First-principles data

compound; space group; system; functional; calculated band gap [eV]; observed
ordered Ga0.75Al0.25As; P3m1, trigonal; -; HSE06@PBE; 1.1; Ga0.75Al0.25As (alloy, F-43m): band gap = 1.81 eV (film, 300 K, direct, reflectivity)
zinc-blende SnC; F-43m; -1.6% uniaxial strain along [110]; HSE06@PBE; 1.5; -
In4AlP4As; Cm; -; PBE0; 2.0; -
NaInCl4; R-3m, rhombohedral; -; rev-vdW-DF2; 1.5; -
Mo3RuNi2Si3; P3m1, trigonal; -; LAK; 0.0; -
ordered Ga1.5Al0.5O3; Cm, monoclinic; uniaxial [010] strain of +0.8%; DFT (PBE); 2.4; Ga1.5Al0.5O3 (alloy, monoclinic beta, C2/m): band gap = 5.15 eV (film, XPS energy loss onset)
ordered InTe0.5S0.5; Ima2, orthorhombic; uniaxial [100] strain of -1%; DFT (r2SCAN); 0.1; -
ordered Ga0.5Al0.5As; P3m1, trigonal; P3m1 ordered phase, 17% dissimilar pairs; PW91; 0.8; -
HfSn2GeO8; Imm2, orthorhombic; -; DFT (PBE); 1.5; -
rutile MgF2; P42/mnm; +1.6% biaxial strain in the (001) plane; GW (G0W0@PBE); 11.0; unstrained MgF2 (P42/mnm): band gap = 12.2 eV
SrIBr; P4/nmm, tetragonal; 0.5 GPa; LAK; 3.5; SrIBr (Pnma) at ambient pressure: optical gap = 5.7 eV (78 K)
ordered KCl0.5Br0.5; R-3m, rhombohedral; +0.5% isotropic strain within the (0001) plane; HSE06@PBE; 5.7; -
PbSb2O6-type CaSb2O6; P-31m; -; PBE0@PBE; 5.2; band gap = 5.0 eV (powder, optical)
ordered Sn0.25Si0.75; Pmn21, orthorhombic; -; DFT (r2SCAN); 0.4; -
ordered Sn0.25Ge0.75Se0.75Te0.25; Pm, monoclinic; -; DFT (PBEsol); 0.3; -
Sb3InSe2Te4; -; 2D sheet, uniaxial strain εyy = +1.5%, y in-plane and ⊥ shortest lattice vector; HSE06@PBE; 0.9; -
cubic CdF2; -; -; DFT (r2SCAN); 3.8; band gap = 7.8 eV (an indirect gap, at an unstated temperature)
ordered Ba0.5Sr0.5ZrO3; Amm2, orthorhombic; -1.5% biaxial (001) strain at constant perpendicular cell length; vdW-DF-cx; 3.3; -
CdO; F-43m; -; PBE0; 1.7; CdO (Fm-3m): optical gap = 2.5 eV (direct)
beta′-MoO3; P21/c; -0.5% biaxial strain in the (001) plane; DFT (r2SCAN); 2.0; unstrained MoO3 (orthorhombic alpha-MoO3, Pnma): band gap = 3.2 eV
corundum-type Mg4Ta2O9; P-3c1, trigonal; -; HSE06@PBE; 6.2; -
cubic CsSnBr3; Pm-3m; -; hybrid DFT (HSE06); 0.6; -
Ta2MoHg; Fm-3m, cubic; 4 GPa; DFT (PBEsol); 0.0; -
AuCu; Pm-3m, cubic; -; DFT (PBE); 0.0; -
SiCO4; P21, monoclinic; +2.4% biaxial (001) strain at constant perpendicular cell length; WC; 5.9; -
CsCuCl3; C2221, orthorhombic; +1% isotropic strain within the (001) plane; hybrid DFT (HSE06); 0.7; CsCuCl3 (hexagonal, P6122): optical gap = 2.2 eV (film, 298 K, direct, UV-Vis Tauc plot)
ordered MgSe0.75S0.25; Pm-3m, cubic; applied [001]–[110] shear of +3.6%; PBE0@PBE; 3.3; -
MgSn5O6; Cm, monoclinic; 6 GPa; HSE06@PBE; 0.6; -
zinc-blende AgCl; -; -; GFN1-xTB (tight binding); 2.6; AgCl (Fm-3m): band gap = 3.28 eV
ordered Sn0.5Si0.5C; P63mc, hexagonal; +1.5% [11-20] uniaxial strain, lateral dimensions fixed; HSE06@PBE; 2.3; -
ordered YIn0.5Ga0.5O3; P-6m2, hexagonal; -; DFT (LDA); 2.3; -
TaWMo2Se8; Pmm2, orthorhombic; +0.75% isotropic strain within the (010) plane; r2SCAN+D3(BJ); 0.0; -